Formula & Symmetry & Case & Theory & Remark & Result & lab value \\
\hline
Bi2GaInS6 & P-6m2 & - & GLLB-SC & - & me* 0.39 m0 & - \\
Pt7Si4 & Imm2 & - & PET-OMat-S (machine-learned potential) & - & volume 15.0 Å^3/atom & - \\
PtPd3Ge2Si2 & Pm & - & LDA & - & density of states within about 0.2 eV of the Fermi energy 0.249 states/eV per atom & - \\
orthorhombic perovskite NaZnF3 & - & (001) in-plane biaxial strain of -3% & CHGNet 0.3.0 (machine-learned potential) & - & E_strained − E_unstrained 7.936 meV/atom; mean in-plane normal stress in the tension-positive convention -3.623 GPa & - \\
Cs2AgGaCl6 & P4/mmm & P = 1 GPa & PET-OMat-S (machine-learned potential) & - & volume 27.9 Å^3/atom & - \\
TaNb3C2N2 & Pmm2 & (001) in-plane biaxial strain of +0.5% & BLYP & - & calculated band gap 0.00 eV & - \\
TlLuS2 & R-3m & - & MACE-MPA-0 (machine-learned potential) & - & volume 25.5 Å^3/atom & - \\
alpha-WO3 & P4/nmm & - & PBE0@PBE & - & calculated band gap 2.83 eV & WO3 (monoclinic, P21/c): band gap = 2.8 eV \\
SnMgO2 & P4mm & - & PBE+D3(BJ) & - & me* 0.50 m0 & - \\
Ga2TeSe & Fmmm & (001) in-plane biaxial strain of +1% & PBE & - & distance from gallium to the furthest atom in its first coordination sphere 3.425 Å; εzz (z normal to the (001) plane) -0.539 % & - \\
TiSiC2 & Cm & (001) in-plane biaxial strain of -2.4% & PBE & - & volume 11.5 Å^3/atom & - \\
rock-salt GeSe & - & - & PBEsol & - & K0 68 GPa & GeSe (Pnma): bulk modulus = 37.9 GPa \\
W3Pt & P2/m & - & PBE & - & formation energy per atom 0.10 eV atom⁻¹ & - \\
HgZn7Se4S4 & Pm & (001) in-plane biaxial strain of +1% & PBE & - & calculated smallest valence-to-conduction band gap at the same k-point 1.004 eV & - \\
Ag5AuIn2 & C222 & +0.8% uniaxial strain along [010] & LAK & - & calculated band gap 0.00 eV & - \\
ScZnAlO4 & R3m & - & PBEsol & - & lattice parameter a 3.218 Å; c 25.27 Å; D_calc 4.425 g/cc; nearest-neighbor distance averaged over all atoms 1.926 Å; smallest first-neighbour distance of oxygen 1.858 Å; distance from oxygen to the furthest atom in its first coordination sphere 2.128 Å & - \\
BaSnTi2O6 & Imm2 & - & PBEsol & without LO-TO splitting & top zone-centre optical mode 782 cm-1 & - \\
Ta8C5 & R-3m & - & SevenNet-0 (machine-learned potential) & - & elastic stiffness coefficient c44 95.33 GPa & - \\
Zn4S3Se & Pm & - & PET-OMat-S (machine-learned potential) & - & formation energy per atom -0.78 eV atom⁻¹ & - \\
Pb2TiSnO6 & P4/mmm & - & rSCAN & - & calculated band gap 2.15 eV & - \\
GaSbP2 & P-4m2 & - & PBEsol & - & volume 24.2 Å^3/atom & - \\
GeSb2Te4 & R3m & - & rev-vdW-DF2 & - & formation energy per atom -0.11 eV atom⁻¹ & GeSb2Te4 (layered tetradymite-like, R-3m): formation enthalpy = -79.14 kJ/mol (298 K, silver-saturated, extrapolated from 455-505 K, EMF of galvanic cells) \\
PdAl2 & Fm-3m & - & PBEsol & - & D_calc 5.216 g/cc; nearest-neighbor distance averaged over all atoms 2.550 Å; lattice parameter a 5.889 Å; mean distance between the palladium site and the 8 closest atoms 2.550 Å & - \\
MnFe2Ni3 & P4/mmm & -0.5% biaxial strain in the (001) plane & PBE & - & density of states within about 0.2 eV of the Fermi energy 1.033 states/eV per atom; spin polarisation of the electronic states near the Fermi level 15.49 %; largest on-site spin moment 2.641 μB; E_strained − E_unstrained 0.368 meV/atom; mean in-plane normal stress in the tension-positive convention -1.194 GPa & - \\
MgBr2 & - & free-standing 2D crystal & LDA & - & hole effective mass (harmonic mean over directions) 1.098 m0 & - \\
TaWCo6 & P-6m2 & - & r²SCAN & doubtful: it includes the strain energy of another functional's geometry & formation energy per atom 0.02 eV atom⁻¹ & - \\
Ba2LaPO6 & Fm-3m & - & PBEsol & - & formation energy per atom -2.86 eV atom⁻¹ & - \\
AuSn8Sb & C222 & (001) in-plane biaxial strain of +0.75% & r²SCAN & - & volume 27.8 Å^3/atom & - \\
VW & Cmmm & - & PBEsol & without LO-TO splitting & top zone-centre optical mode 280 cm-1 & - \\
SiGeO4 & P-421m & - & PBE & - & lowest zone-center optical phonon frequency (negative if imaginary) 189.7 cm-1; mean electronic dielectric constant ε∞ 3.945; direction-averaged n(0) 1.986; ne − no 0.070 & - \\
In4Ga2P3As3 & Cm & -1.5% biaxial strain in the (001) plane, other dimensions held & optB86b-vdW & - & calculated smallest valence-to-conduction band gap at the same k-point 0.362 eV & - \\
NaNbO3 & R3c & - & HSE06@PBE & - & calculated band gap 4.78 eV & NaNbO3 (perovskite, Pbcm): band gap = 3.3 eV \\